Formula	Symmetry	System	Method	Result	experiment
NaBaAgTiS4	I-4, No. 82	-	HSE06	calculated electronic band gap 2.06 eV	-
α-diplatinum silicide	-	ε_[110] = -2%, uniaxial	PET-OMat-S (machine-learned potential)	V/N 15.6 Å³/atom	unstrained Pt2Si (I4/mmm): volume = 15.49 Å³/atom (diffraction)
LiAgWO4	I-4, No. 82	-	MACE-MPA-0 (machine-learned potential)	V/N 17.2 Å³/atom	-
ZrTa3	Fm-3m, No. 225	lattice fixed to that of TiTa3	AM05	bulk modulus 224 GPa	-